Simulation summary

Crystal & Symmetry & Case & Theory & Remark & Cell volume per atom [A^3/atom] & observed \\
\hline
C6H8N2O2 & P21/c & +2.4% biaxial strain in the (001) plane & HSE06+D3(BJ) & - & 8.9 & unstrained C6H8N2O2 (P21/c): volume 9.31 Å³/atom (293 K, diffraction) \\
Mn₅Ga₂Ge & I4̄m2, No. 119 & -1% biaxial strain in the (001) plane & hybrid DFT (HSE06) & not the ground state & 16.4 & - \\
In2SnI6 & R3 & - & SCAN+rVV10 & - & 43.0 & - \\
C4H12I4N2 & P-1 & - & hybrid DFT (HSE06) & - & 16.2 & volume 14.31 Å³/atom (85 K, diffraction) \\
YAu₂Zn₅ & Immm, No. 71 & - & DFT (r2SCAN) & - & 17.6 & - \\
ordered Ga₀.₅Al₀.₅Bi & Pmm2, No. 25 & - & DFT-PBEsol & - & 31.9 & - \\
In₂Se & Fmm2, No. 42 & at 4.5 GPa & DFT-PBEsol & - & 22.7 & - \\
C₃H₁₂GaN & R3m, No. 160 & at 8 GPa & r2SCAN+D3(BJ) & - & 6.8 & C3H12GaN (R3m) at ambient pressure: volume 9.78 Å³/atom (150 K, diffraction) \\
ordered Cd₀.₇₅Zn₀.₂₅Te & C2/m, No. 12 & - & DFT (r2SCAN) & - & 27.7 & - \\
Zr₃NbIn₂C₂ & P3m1, No. 156 & - & DFT-PBEsol & - & 17.2 & - \\
K₃NaAg₂SbBi & Pm, No. 6 & Pm order with 48% unlike pairs & PET-OMat-S (machine-learned potential) & - & 34.3 & - \\
ZrNiAgSi₂ & I4̄m2, No. 119 & - & SevenNet-0 (machine-learned potential) & - & 15.8 & - \\